Simulation summary

Experimentally, FePO4 (phase not stated) has a formation enthalpy of -1297 kJ/mol, or -2.24 eV/atom. With r²SCAN+U, we obtain for FePO4 [Pna21] a formation energy per atom of -2.17 eV per atom.
With r2SCAN meta-GGA, we obtain for Ba3B2N4 [P212121] a formation energy per atom of -1.23 eV per atom.
When CeAs (Fm-3m) is measured, the formation enthalpy is -68.9 kcal/mol (NaCl structure). With r²SCAN+rVV10, we obtain for cerium arsenide (CeAs) [Fm-3m] a formation energy per atom of -1.72 eV per atom.
As measured, V2Pb3O8 (P21/c) has a formation enthalpy of -2374 kJ/mol (298 K). With r2SCAN meta-GGA, we obtain for alpha-V2Pb3O8 a formation energy per atom of -2.08 eV per atom.
Calculations on double perovskite UNiSr2O6 with r²SCAN+U yield a formation energy per atom of -2.94 eV per atom.
With r²SCAN+rVV10, we obtain for InTe2Se [P21/m] a formation energy per atom of -0.29 eV per atom.
With r²SCAN+rVV10, we obtain for barium silver tin selenide (BaAg2SnSe4) [I222] a formation energy per atom of -0.86 eV per atom.
Calculations on copper manganese indium telluride (CuMnInTe3) [Cm] with r²SCAN+rVV10 yield a formation energy per atom of -0.39 eV per atom.
Calculations on silver chromium tin sulfide (AgCrSnS4) [Imma] with r2SCAN meta-GGA yield a formation energy per atom of -0.67 eV per atom.
Calculations on BaHfAs2O8 [C2/m] with r2SCAN meta-GGA yield a formation energy per atom of -2.42 eV per atom.
Experimentally, TiCdO3 (R-3) has a formation enthalpy of -1231 kJ/mol (298 K, Barin's thermochemical tables). Calculations on ilmenite-type TiCdO3 with r2SCAN meta-GGA yield a formation energy per atom of -2.55 eV per atom.
Calculations on gadolinium niobium oxide (Gd3NbO7) [P-1] with r2SCAN meta-GGA yield a formation energy per atom of -3.56 eV per atom.
With r2SCAN meta-GGA, we obtain for barium strontium tantalum oxide (Ba3SrTa2O9) [P63/m] a formation energy per atom of -3.27 eV per atom.
Calculations on rubidium sodium titanium oxide (RbNaTiO3) [C2/c] with r2SCAN meta-GGA yield a formation energy per atom of -2.67 eV per atom.
With r2SCAN meta-GGA, we obtain for potassium bismuth oxide (KBiO2) [C2/c] a formation energy per atom of -1.50 eV per atom.
With r²SCAN+rVV10, we obtain for InTeS [P21/c] a formation energy per atom of -0.49 eV per atom.
With r²SCAN+rVV10, we obtain for BaLaCuTe2S [Cmcm] a formation energy per atom of -1.67 eV per atom.
Calculations on SrSi7N10 [Pc] with r2SCAN meta-GGA yield a formation energy per atom of -1.31 eV per atom.
Calculations on Ca2MgFeC4O12 [P-1] with r²SCAN+U yield a formation energy per atom of -2.24 eV per atom.
Calculations on ZnS2O6F2 [P-3] with r²SCAN+rVV10 yield a formation energy per atom of -1.69 eV per atom.
Calculations on Ag2PbO2 [C2/c] with r2SCAN meta-GGA yield a formation energy per atom of -0.63 eV per atom.
With r²SCAN+U, we obtain for vanadium oxide (V5O12) [C2] a formation energy per atom of -2.28 eV per atom.
With r2SCAN meta-GGA, we obtain for ZnGdPO [R-3m] a formation energy per atom of -2.05 eV per atom.
Calculations on BiSbTe [Pnma] with r²SCAN+rVV10 yield a formation energy per atom of -0.09 eV per atom.